compound & symmetry & theory & result & lab value \\
\hline
P-phase sodium niobate & Pbcm & B3LYP & V/N 12.1 Å3/atom & volume = 11.88 Å³/atom (diffraction) \\
LaNi & Cmcm & PBEsol & length of lattice vector a 3.787 Å; b-axis length 10.678 Å; c-axis lattice parameter 4.286 Å & a = 3.907, b = 10.81, c = 4.396 Å (on the paper's own axes) \\
alpha-bismuth telluride & - & vdW-DF-cx & longitudinal acoustic velocity (v$_L$) 2.75 km/s; transverse elastic wave velocity 1.61 km/s; Debye temperature θ$_D$ 157 K & longitudinal speed of sound = 2.8 km/s (polycrystal, 300 K, resonant ultrasound), transverse speed of sound = 1.55 km/s (polycrystal, 300 K, resonant ultrasound), Debye temperature = 155 K (calorimetric, near 0 K, from T^3 law) \\
chalcopyrite AgFeSe$_2$ & - & B3LYP & length of lattice vector a 6.056 Å; c-axis lattice parameter 11.272 Å & - \\